DFT results

* lithium metagermanate(100) surface in Cmc2₁, 14.4 Å slab: PBEsol computed band gap 3.74 eV; vs lab value: bulk Li2GeO3 (Cmc21): optical gap 6.0 eV
* germanium monoselenide, Al_Ge in a sheet, Al doping level: 12.5%: MS2 (remark: doubtful) net spin moment of the cell 0.003 μB, largest spin moment on one atom 0.000 μB
* NiTi₂, (111)-oriented film, ≈10 Å thick, Ti → W substitution at the outermost Ti sites: PBE work function 4.67 eV
* TlAlPAs(11-20) surface in P3m1, 8.2 Å slab: r2SCAN surface energy 0.44 J/m2
* face-centered cubic iridium(001) surface, 5.8 Å slab: LDA work function 5.48 eV; vs lab value: work function 5.67 eV (fcc, single crystal, (001) face)
* WMoSe₄ in Pmma, two-dimensional (2D) nanosheet, 2L: PBE+D3(BJ) cleavage energy 0.59 J/m2
* BiSbFe2O6 in R3, Pb substituting for Fe (6-fold site), 1 in 8: PBE lattice constant a 5.718 Å, lattice constant c 14.69 Å, mean distance from the doped site to its 6 nearest neighbours 2.340 Å, change in volume per atom 8.008 %
* PtPd₂Ni₃Si₃(010) surface in Amm2, 21.3 Å slab: PBEsol work function 4.69 eV